Simulation summary

When F1 Mo1 O4 Tb1 (P2_1/c, #14) is calculated with HSE06 (remark: 4f levels left out), the theoretical band gap is 5.4 eV.
When Al6MoO12 (R-3) is calculated with r2SCAN, the theoretical band gap is 2.8 eV.
When Eu1 I4 Sn1 (P2/m, #10) is calculated with HSE06, the theoretical band gap is 2.6 eV.
We ran DD-RSH-CAM with spin-orbit coupling on Li2CdGeS4 (Pmn21) and found that its theoretical band gap is 4.3 eV. In experiments on it, the band gap is 3.05 eV (powder, diffuse reflectance).
When Bi1 Rh1 Te1 (P2_13, #198) is calculated with HSE06, the theoretical band gap is 0.4 eV.
When Cd1 Hg2 S1 Se2 (Imm2, #44) is calculated with HSE06, the theoretical band gap is 0.5 eV.
When Ca2 Ir1 O6 Tl1 (C2/m, #12) is calculated with HSE06, the theoretical band gap is 1.9 eV.
When KSmS2 (R-3m) is calculated with DD-r²SCANH (remark: 4f levels left out), the theoretical band gap is 3.9 eV.
When garnet-type Mn3Cr2Ge3O12 is calculated with r²SCAN+U, the theoretical band gap is 2.5 eV.
We ran r2SCAN on Ag1 Cu3 (P4/nmm, #129) and found that its theoretical band gap is 0.0 eV.
We ran HSE06 with spin-orbit coupling on Sb2TeSe2 (R-3m) and found that its theoretical band gap is 0.5 eV.
We ran HSE06 on Al1 K1 O8 Ti3 (Cm, #8) and found that its theoretical band gap is 4.3 eV.
We ran PBEsol on Au2 La3 N1 (Cmcm, #63) and found that its theoretical band gap is 0.0 eV.
We ran HSE06 with spin-orbit coupling on Ga2 Sn1 Te1 (I-42d, #122) and found that its theoretical band gap is 0.4 eV.
When pyrite-type GeN2 (Pa-3) is calculated with DD-RSH-CAM with spin-orbit coupling, the theoretical band gap is 4.0 eV.
We ran HSE06 on S3 Sc1 Y1 (Pnma, #62) and found that its theoretical band gap is 2.8 eV.
When chalcopyrite CuBSe2 is calculated with r²SCAN+rVV10, the theoretical band gap is 1.6 eV.
We ran r²SCAN+rVV10 on CuSi2P3 (Cc) and found that its theoretical band gap is 0.5 eV.
When AgRuO4 (I41/a) is calculated with r2SCAN, the theoretical band gap is 0.0 eV.
When O1 S3 Zn4 (P-43m, #215) is calculated with TASK, the theoretical band gap is 2.4 eV.
When K1 P1 Se5 Ti1 (C2/m, #12) is calculated with HSE06, the theoretical band gap is 1.6 eV.
When Na1 O4 V2 (Pmmn, #59) is calculated with HSE06, the theoretical band gap is 1.0 eV.
We ran HSE06 on Ag1 Al1 S4 Sn1 (Imma, #74) and found that its theoretical band gap is 1.4 eV.
We ran HSE06 on kesterite Ag2ZnSnTe4 and found that its theoretical band gap is 0.8 eV.